Calculated properties

Y2(SO4)3 (No. 167) by DFT-HSE06 → calculated bandgap energy 7.8 eV
Sc2GeTe (No. 129) by DFT-r2SCAN → bulk modulus K 62 GPa
TlOCN (No. 46) by DFT-r2SCAN → clamped-ion permittivity ε_∞ computed with the r2SCAN functional 3.58
Be2OS (I-42d) by DFT-r2SCAN → calculated bandgap energy 4.0 eV
Rb3La2AuS4 (No. 14) by r²SCANh → calculated smallest direct gap 1.82 eV, calculated E_g^SOC 1.78 eV, calculated density 4.40 g cm⁻³, E_compound − E_competing phases 27 meV atom⁻¹
KZnAs (No. 194) by DFT-r2SCAN → E_f -0.6 eV atom⁻¹
K3MoF6 (No. 206), (1 1 0) slab by DFT-r2SCAN → surface energy 0.4 J m⁻²
FeSiB (C2/m), (11-2) surface by DFT-r2SCAN → surface energy 2.0 J m⁻²
TaNb2C2 (No. 166), (01-15) slab by DFT-r2SCAN → non-dissociative H2O adsorption energy with the r2SCAN functional -0.77 eV
BaMgH3Br (No. 62) by r²SCAN0 → E_f -1.0 eV atom⁻¹
CsTaW3Se2S6 (No. 194) by r²SCAN+rVV10 → bulk modulus K 40 GPa
Zr2O(AsO4)2 (Cmce) by DFT-r2SCAN → E_f -2.4 eV atom⁻¹
PdF2-type NiF2 (Pa-3) by r²SCAN+U → largest site-resolved magnetic moment 1.76 Bohr magnetons, saturation magnetization 0.00 T, energy of the lowest non-ferromagnetic order relative to the ferromagnetic state -11 meV per magnetic atom [lab value: NiF2 (rutile, P42/mnm): ordered moment 2 μB (for Ni)]
AmSiO4 (I41/amd) by DFT-r2SCAN → G-modulus 61 GPa, Young's modulus E 162 GPa
alpha-PbO2-type SnO2 (Pbcn) by DFT-HSE06 → calculated smallest direct gap 3.21 eV [lab value: SnO2 (Pbcn): band gap 3.74 eV (film, optical transmission)]
RbTi2O4 (C2/m) by DFT-r2SCAN → E_f -3.0 eV atom⁻¹
orthorhombic CuGeO3 (Pmma) by DFT-r2SCAN → bulk modulus K 49 GPa [lab value: bulk modulus 40 GPa]
Ni17Ga6O26 (No. 1) by r²SCAN+U → G-modulus 101 GPa, Young's modulus E 258 GPa
BaSm2O4 (No. 62) by DFT-HSE06 (remark: 4f levels left out) → calculated smallest direct gap 4.64 eV, calculated E_g^SOC 4.63 eV
V5Ni2Rh (P-4m2) by DFT-r2SCAN → magnetic moment 0.4 Bohr magnetons per atom
Pb4BiMn5Te10 (No. 12) by r²SCAN+rVV10 → bulk modulus K 51 GPa
CsY3F10 (No. 225) by r²SCAN+rVV10 → E_f -4.3 eV atom⁻¹
Ni2Rh3Si3 (Pbam) by DFT-r2SCAN → E_f -0.6 eV atom⁻¹
Nb2N3 (No. 62) by DFT-r2SCAN → calculated density 7.55 g cm⁻³, E_compound − E_competing phases 74 meV atom⁻¹, cohesion energy 6.51 eV atom⁻¹, density of states at the Fermi level 0.37 per eV per atom